hcp Ru, (0001) in-plane biaxial strain of +2%, no out-of-plane cell relaxation by DFT (LDA) (remark: without LO-TO splitting) -> ω$_{max}$(Γ) 262 cm-1
AsBiClCu (R3m, no. 160), pressurized to 3 GPa by MACE-MPA-0+D3(BJ) (machine-learned potential) -> mean atomic volume 24.1 Å^3/atom
HfO$_{8}$Si$_{3}$ (C2/m, no. 12) by DFT-PBEsol (remark: doubtful) -> calculated energy gap 3.39 eV
AsMgNa (P4/nmm, no. 129), -1.5% axial strain in the [001] direction by PET-MAD-S 1.6 (machine-learned potential) -> mean atomic volume 22.5 Å^3/atom; vs experiment: unstrained AsMgNa (P4/nmm): volume = 23.18 Å³/atom (diffraction)
ordered AlP$_{0.875}$As$_{0.125}$ (Cm, no. 8), +1% biaxial strain parallel to (010) by DFT-PBEsol -> maximum distance from Al to its first-shell neighbors 2.635 Å, ε$_{⊥}$ (normal to the (010) plane) -0.586 %
MoSe$_{2}$Te$_{2}$W (P-6m2, no. 187), -1.5% biaxial strain parallel to (0001) by PBE+D3(BJ) -> unit cell dimension a 3.337 Å, lattice parameter c 13.29 Å, crystal density 8.978 g/cc, avg. NN distance r$_{NN}$ 2.622 Å, shortest W nearest-neighbour distance 2.703 Å, maximum distance from W to its first-shell neighbors 2.703 Å
AgTi$_{2}$ (I4/mmm, no. 139) by DFT-PBE -> density of states within about 0.2 eV of the Fermi energy 0.697 states/eV per atom, mean Fermi velocity ⟨v$_{F}$⟩ 3.392 10⁵ m/s
AuNPTl (R3m, no. 160), pressurized to 3 GPa by DFT (r2SCAN) -> N(E$_{F}$) 0.629 states/eV per atom, mean Fermi velocity ⟨v$_{F}$⟩ 5.339 10⁵ m/s